cubic BaO3Sn by r2SCAN+rVV10 -> density 7.23 g/cm³, energy above competing phases -41 meV/atom, cohesive energy 5.41 eV/atom [observed: density = 7.24 g/cm³]
Ba6ZrO8 in I4/mmm by r²SCAN -> formation energy -3.02 eV/atom
BaPt2SnBi in P4/nmm by r²SCAN -> magnetic moment 0.00 μB/atom
CMgN2 in No. 166 by HSEsol -> volume 10.7 Å³/atom
Mg2Ni3O8 in No. 12 by r2SCAN+U -> formation energy -1.46 eV/atom
MnO56Si8V15 in No. 146 by r²SCAN -> volume 13.4 Å³/atom
CrVO4-type InPO4 in Cmcm by HSE -> magnetic moment 0.00 μB/atom
CoSiTa in No. 62, slab: large by RPBE -> adsorption energy of H by RPBE -0.86 eV
Cd2GeO4 in No. 62 by HSE -> complexity factor of the electrons in HSE06 1, electron mass in HSE06, in the lightest direction 0.30 mₑ, electron mass in HSE06, in the heaviest direction 0.33 mₑ, least vertical distance from the electrons' band to the next, near its edge, in HSE06 1.69 eV, assured complexity factor of the electrons in HSE06 1, assured density-of-states mass of the electrons in HSE06 0.31 mₑ
Ba3O9W2 in No. 167 by r²SCAN -> volume 14.9 Å³/atom [observed: volume = 14.77 Å³/atom (diffraction)]
ordered LiAlSe1.5S0.5(20-1) in No. 5 by r²SCAN -> surface energy 0.59 J/m2
Cu3NbO4(110) in No. 121 by r²SCAN -> surface energy 0.23 J/m2